Measurements on Si3N4 (amorphous) find an electron affinity of 2.1 eV. We ran WC on the (0001) beta-silicon nitride surface (5.9 Å thin film) and found that its EA is 3.93 eV.
When the (11-20) surface of AlGaN2 (P3m1) (7.9 Å film) is calculated with HSE06@PBE, the EA is 3.30 eV.
When a (010)-oriented film of lanthanum yttrium oxide (LaYO₃) (slab thickness of about 8 Å, surface indexed in the ordered cell) is calculated with r²SCAN, the EA is 1.00 eV.
When the (100) Cd₅S₄Se surface (Imm2) (8.3 Å thin film) is calculated with r²SCAN, the EA is 4.13 eV.
Experimentally, WS2 (R3m) has an electron affinity of 3.62 eV (film, 1 layer, inverse photoemission with UPS). We ran r2SCAN+rVV10 on a freestanding sheet of 2H-tungsten disulfide (2 ML) and found that its EA is 3.97 eV.
We ran LDA on a freestanding sheet of tungsten sulfoselenide (WSeS) (C2/m) (4 ML) and found that its EA is 4.15 eV.
In the lab, HfO2 (phase not stated) shows an electron affinity of 2.5 eV. We ran HSE06@PBE on the (100) t-hafnium oxide surface (5.3 Å thin film) and found that its EA is 1.63 eV.
In the lab, CdSnAs2 (I-42d) shows an electron affinity of 4.9 eV. We ran RPBE on the (112̄0) surface of cadmium tin arsenide (CdSnAs₂) (R3̄m) (4.0 Å thin film) and found that its EA is 3.74 eV.
When the (010) β-silver telluride surface (6.6 Å thin film) is calculated with LDA, the EA is 4.53 eV.
We ran optB88-vdW on the (010) BaGa₂As₂ surface (P2₁/c) (20.2 Å thin film) and found that its EA is 3.57 eV.
We ran PBE+D3(BJ) on a freestanding sheet of Hg₂GeO₄ (Fddd) (2 ML) and found that its EA is 4.50 eV.
We ran LDA on the (11-20) surface of MgZnO2 (P-6m2) (3.5 Å film) and found that its EA is 3.66 eV.